Crystal  Functional  Volume [Å^3/atom]  experiment
tetragonal molybdenum monoboride  PET-OMAD-S (machine-learned potential)  10.2  volume = 10.23 Å³/atom (diffraction)